Simulation summary

Task: estimate the r2SCAN result for Y8FeGa2 (No. 12).
Answer: cell volume per atom 27.0 Å^3/atom

Q: What does r2SCAN give for MgNi4Si6 (I-42m)?
A: The cell volume per atom is 13.6 Å^3/atom.

Measurements on K3NaCr2O8 (C2/c) find a volume of 15.88 Å³/atom (diffraction).
Q: What does r2SCAN give for monoclinic K3NaCr2O8?
A: The cell volume per atom is 15.7 Å^3/atom.

Q: What does r2SCAN give for Y2Ir4CuGa3 (P-4m2)?
A: The cell volume per atom is 17.5 Å^3/atom.

Task: estimate the r2SCAN result for Ti4CoC2 (Cmcm).
Answer: cell volume per atom 12.3 Å^3/atom

Task: estimate the r2SCAN+U result for LaMoO4 (No. 15).
Answer: cell volume per atom 13.8 Å^3/atom

Q: What does r2SCAN+rVV10 give for Rb2GdP2S7 (C2)?
A: The cell volume per atom is 27.2 Å^3/atom.

Q: What does r2SCAN give for SrAuGa2Al (No. 44)?
A: The cell volume per atom is 21.0 Å^3/atom.

Q: What does r2SCAN give for NiPd4Se8 (R-3m)?
A: The cell volume per atom is 21.3 Å^3/atom.

Task: estimate the r2SCAN+U result for CsBaTiF6 (Imma).
Answer: cell volume per atom 19.4 Å^3/atom

Q: What does r2SCAN give for Sr2Pd4Ga3 (No. 64)?
A: The cell volume per atom is 19.2 Å^3/atom.

Q: What does r2SCAN give for Zr21S8 (No. 87)?
A: The cell volume per atom is 19.8 Å^3/atom.

Task: estimate the r2SCAN result for FeCo3Zn2 (No. 65).
Answer: cell volume per atom 11.6 Å^3/atom

When CaFeF5 (P21/c) is measured, the volume is 14.11 Å³/atom (diffraction).
Q: What does r2SCAN+U give for CaFeF5 (C2/c)?
A: The cell volume per atom is 14.5 Å^3/atom.

Q: What does r2SCAN give for BaPtSi (No. 14)?
A: The cell volume per atom is 25.8 Å^3/atom.

Task: estimate the r2SCAN+rVV10 result for SrTeSe3 (No. 62).
Answer: cell volume per atom 26.9 Å^3/atom